crystal	space group	case	functional	remark	result	measured
ordered Ge0.25Si0.75O2	Immm, #71	+3% biaxial strain in the (010) plane, other dimensions held	DFT (PBEsol)	-	CBM effective mass 0.36 m₀	-
Rb3CrBr6	I4/mmm	at 4 GPa	DFT (PBEsol)	-	maximum atom-resolved spin moment 2.663 μB	-
Zr6PtZn	Pm-3, #200	-	DFT (PBE)	doubtful: it includes the strain energy of another functional's geometry	enthalpy of formation -0.3 eV per atom	-
ordered SnS1.25Se0.75	Cm, #8	Cm order with 50% unlike pairs	PBE+D3	-	theoretical min. direct gap 0.914 eV	SnS1.25Se0.75 (alloy, P-3m1): optical gap 1.71 eV (300 K, piezoreflectance)
R8 elemental silicon	R-3, #148	-	DFT-LDA	doubtful	G_Hill 69.80 GPa; Hill-averaged Young's modulus 166.2 GPa; Poisson's ratio ν_H in the Hill approximation 0.191; H_V (empirical estimate) 10.54 GPa; longitudinal sound velocity v_l (polycrystalline) 8.262 km/s; aggregate shear-wave velocity V_S 5.109 km/s	Si (Fd-3m): shear modulus 66.5 GPa, Young's modulus 165 GPa, Poisson's ratio 0.223 (isotropic aggregate from single-crystal elastic data), microindentation hardness 1150 kgf/mm², or 11.28 GPa, longitudinal speed of sound 9.04 km/s, transverse speed of sound 5.84 km/s (approximate)
BaSnTi2O6	Amm2, #38	-	DFT (PBE)	doubtful: it includes the strain energy of another functional's geometry	enthalpy of formation -2.6 eV per atom	-
La3ScO6	Cm	-	DFT (PBE)	-	theoretical min. direct gap 3.709 eV	-
SnCuO2	-	free-standing 2D crystal	DFT (PBE)	-	length of lattice vector a 3.844 angstrom; mean nearest-neighbor separation 2.031 angstrom; thickness between the outermost atoms 1.546 angstrom; distance from oxygen to the closest atom in its first coordination shell 1.957 angstrom; largest O–ligand distance in the first coordination shell 1.957 angstrom	-
dipotassium sodium aluminum hexafluoride	Fm-3m, #225	-0.75% biaxial strain in the (111) plane	PBE+D3	-	strain energy per atom 0.436 meV/atom; direction-averaged in-plane stress σ_ip (positive for tension) -0.686 GPa	-
BAlAsSb	R3m, #160	-	PET-OMat-S (machine-learned potential)	-	elastic stiffness constant C44 43.35 GPa	-
Fe7Co5Ni2	P2/m	-1% biaxial strain in the (001) plane	DFT (PBEsol)	-	length of lattice vector a 6.308 angstrom; unit-cell parameter b 2.769 angstrom; c 8.779 angstrom; ρ_calc 8.755 g cm⁻³; mean nearest-neighbor separation 2.400 angstrom; distance from cobalt to the closest atom in its first coordination shell 2.385 angstrom	-
Y8Fe5C12	C2/m, #12	-	DFT (PBE)	-	mean atomic volume 14 Å3/atom	-
InAlAsSb	Pmm2	+1.2% uniaxial strain along [001]	DFT (PBEsol)	-	length of lattice vector a 4.283 angstrom; unit-cell parameter b 4.324 angstrom; c 6.179 angstrom; ρ_calc 4.911 g cm⁻³; mean nearest-neighbor separation 2.587 angstrom; distance from indium to the closest atom in its first coordination shell 2.657 angstrom	-
HfTiV2O8	Pm, #6	-3% biaxial strain in the (001) plane, other dimensions held	DFT (PBEsol)	-	net spin moment 0.2 μB/atom	-
wurtzite AlSb	P63mc	-	PW91	-	compression modulus 50 GPa	AlSb (sphalerite, F-43m): bulk modulus 59.3 GPa (300 K, from elastic constants, ultrasonic wave propagation)
4H-SiC	P63mc	started as P63mc	r2SCAN meta-GGA	-	total energy with respect to the R3m structure 0.00 meV/atom	-
InBiSb4Se6Te3	-	sheet, +4.8% biaxial strain in its plane	r2SCAN+D4	doubtful	E_vac − E_VBM 5.8 eV	-
AuNiVF6	P42nm	-	PBE+U	-	length of lattice vector a 5.034 angstrom; c 9.828 angstrom	-
β-Ga2Se3	Cc	-	DFT-LDA	-	theoretical min. direct gap 0.961 eV	band gap 1.98 eV (β, 300 K, electrical)
CuPt-ordered GaP0.5As0.5	-	+2.25% biaxial strain in the (0001) plane, other dimensions held	GLLB-SC	-	CBM effective mass 0.06 m₀	-
rock-salt KBr	Fm-3m	-	optB88-vdW	-	theoretical min. direct gap 4.574 eV	band gap 7.4 eV
Ag3Cu3In2	Pm, #6	-	PET-OMAD-S (machine-learned potential)	without LO-TO splitting	highest phonon wavenumber at q = 0 (without LO–TO splitting) 187 cm^-1	-
rock-salt lanthanum monosulphide	-	-	DFT (PBE)	-	length of lattice vector a 5.882 angstrom; ρ_calc 5.580 g cm⁻³; mean nearest-neighbor separation 2.941 angstrom; distance from sulfur to the closest atom in its first coordination shell 2.941 angstrom; largest S–ligand distance in the first coordination shell 2.941 angstrom	a = 5.855 Å, density 5.61 g/cm³ (cubic, 298 K)
ordered ZnSe0.5Te0.5	P3m1, #156	-	Stillinger-Weber (force field)	without LO-TO splitting	highest phonon wavenumber at q = 0 (without LO–TO splitting) 314 cm^-1	-